{"formula": "Mg2BeCd3Te6", "sg": "#156", "xc": "PET-OMat-S (machine-learned potential)", "Hill shear modulus [GPa]": 13.32, "E_Hill [GPa]": 35.63, "C11 [GPa]": 54.42, "C12 [GPa]": 27.44, "C13 [GPa]": 24.60, "C33 [GPa]": 67.77}
{"formula": "MoGe2", "sg": "P6222", "case": "-1.5% biaxial strain in the (0001) plane", "xc": "r²SCAN+D3(BJ)-ATM", "V/N [A^3/atom]": 14.6, "measured": "unstrained MoGe2 (Pnma): volume 15.65 Å³/atom (diffraction)"}
{"formula": "Zr2V2Ge3", "sg": "#12", "xc": "r²SCAN", "average DOS within approximately ±0.2 eV of the Fermi level [states/eV per atom]": 0.475}
{"formula": "ZnS", "sg": "#156", "case": "biaxially strained by -1% in the (10-10) plane", "xc": "HSE06", "computed smallest direct gap [eV]": 3.440, "measured": "unstrained ZnS (sphalerite, F-43m): band gap 3.6 eV"}
{"formula": "Na2BaNb2O7", "sg": "I4/mmm", "xc": "MACE-MPA-0 (machine-learned potential)", "remark": "without LO-TO splitting", "highest-frequency Γ mode without LO–TO splitting [cm⁻¹]": 813}
{"formula": "In2Tl2Al3Sb7", "sg": "#160", "xc": "r²SCAN-L", "remark": "doubtful: it includes the strain energy of another functional's geometry", "E_f [eV atom⁻¹]": -0.11}
{"formula": "ordered Cd0.25Hg0.75S", "sg": "#215", "case": "at the lattice parameters of MgHg3S4", "xc": "MACE-MPA-0 (machine-learned potential)", "bulk modulus K [GPa]": 58}
{"formula": "AsP3", "sg": "#160", "case": "-2.25% (0001) biaxial strain, out-of-plane dimension fixed", "xc": "r²SCAN+D3(BJ)", "reflectivity at 589 nm [%]": 37.12, "refractive index n (λ = 589 nm)": 3.866, "k (589 nm)": 0.956, "refractive index n (λ = 193 nm)": 1.567, "k (193 nm)": 2.939}
{"formula": "Cu12Ga3Ge", "sg": "#42", "xc": "r²SCAN", "maximum distance from Ga to its first-shell neighbors [Å]": 2.628}
{"formula": "ordered Hf0.25Ti0.75O2", "sg": "#12", "xc": "GFN1-xTB (tight binding)", "computed smallest direct gap [eV]": 1.408}
{"formula": "Tl3TeO3F3", "sg": "#146", "xc": "r²SCAN", "remark": "doubtful: two programs disagree under PBEsol", "unit-cell parameter a [Å]": 6.145}
{"formula": "α-Y2Si2O7", "case": "-0.5% [001] uniaxial strain", "xc": "r²SCAN", "energy relative to the unstrained structure [meV/atom]": 0.155, "longitudinal stress in uniaxial tension (+) or compression (−) [GPa]": -0.835}
{"formula": "KBiSTe", "sg": "#160", "case": "R3m-type order, 33% pairs of dissimilar atoms", "xc": "LDA", "V/N [A^3/atom]": 30.3}
{"formula": "Ti5VC6", "sg": "C2/m", "case": "on the lattice of Hf5VC6", "xc": "r²SCAN", "average DOS within approximately ±0.4 eV of the Fermi level [states/eV per atom]": 0.303}
{"formula": "K2TaBr6", "sg": "#225", "xc": "HSE06", "average DOS within approximately ±0.2 eV of the Fermi level [states/eV per atom]": 0.914}
{"formula": "AgNaZn3O4", "sg": "#8", "xc": "r²SCAN", "V/N [A^3/atom]": 12.8}